Simulation summary

tetragonal SrHfO3 [I4/mcm] by PBEsol => density 7.763 g/cm³, mean distance to the nearest neighbour 2.170 Å, lattice constant a 5.708 Å, lattice constant c 8.250 Å, mean distance from the Hf site to its 6 nearest neighbours 2.065 Å [experimental value: SrHfO3 (orthorhombic perovskite, Pnma): density = 7.6 g/cm³]
yttrium lutetium vanadium oxide YLu3V4O16 [C222] by PBE+U => lattice constant a 6.298 Å, lattice constant b 10.04 Å, lattice constant c 10.04 Å
Cu2Sb-type Fe2As, +1.5% equibiaxial strain in (001) by PBE => lattice constant a 3.725 Å, lattice constant c 5.717 Å, density 7.813 g/cm³, mean distance to the nearest neighbour 2.411 Å, shortest distance from As to its first shell of neighbours 2.398 Å, longest distance from As to its first shell of neighbours 2.647 Å [experimental value: unstrained Fe2As (Cu2Sb type, P4/nmm): a = 3.627, c = 5.973 Å]
LaZn5 intermetallic [P6/mmm] by PBE => density 6.977 g/cm³, mean distance to the nearest neighbour 2.744 Å, lattice constant a 5.462 Å, lattice constant c 4.292 Å, mean distance from the La site to its 18 nearest neighbours 3.366 Å [experimental value: a = 5.465, c = 4.257 Å (single crystal, 296 K, single-crystal X-ray diffraction)]